Simulation summary

According to vdW-DF-C09, FeMnNb₂ [#123] (same cell size and shape as V₂MnFe) has a net magnetization of 0.1 μB/atom.

At the DFT-PBEsol level, sederholmite (nickel selenide) shows a formation energy from the elements of -0.3 eV/atom. When NiSe (phase not stated) is measured, the formation enthalpy is -74.893 kJ/mol, or -0.38811 eV/atom.

According to DFT (LDA), a nanosheet of Mo₃SnTe₈ (ε_biax = +1.2% in plane) has a density of states N(E) averaged over approximately E_F ± 0.2 eV of 0.486 states/eV per atom.

According to DFT-PBEsol, Be₂CdHgS₄ [#156] (+0.75% [0001] uniaxial strain) (remark: without LO-TO splitting) has a maximum zone-center phonon frequency (no LO-TO splitting) of 609 cm-1.

According to DFT-r2SCAN, CSi₄Sn₃ [#6] has a volume per atom of 22 Å³/atom.

According to DFT-PBE, A15 Nb3Si [Pm-3n] has a theoretical density of 7.638 g/cm3, a mean nearest-neighbour (NN) spacing of 2.630 Å, a lattice parameter a of 5.110 Å and an average Nb-site bond length (14 nearest neighbors) of 2.969 Å. When it is measured, a = 5.091 Å (X-ray diffraction). When Nb3Si (hexagonal) is measured, the density is 7.8 g/cm³.

According to MACE-MPA-0 (machine-learned potential), GaAl5PAs5 [Cm] (remark: without LO-TO splitting) has a maximum zone-center phonon frequency (no LO-TO splitting) of 389 cm-1.

According to SevenNet-0 (machine-learned potential), Cd₂Sb₂Sr [#164] has a volume per atom of 32 Å³/atom. Measurements on Cd2Sb2Sr (P-3m1) find a volume of 30.04 Å³/atom (diffraction).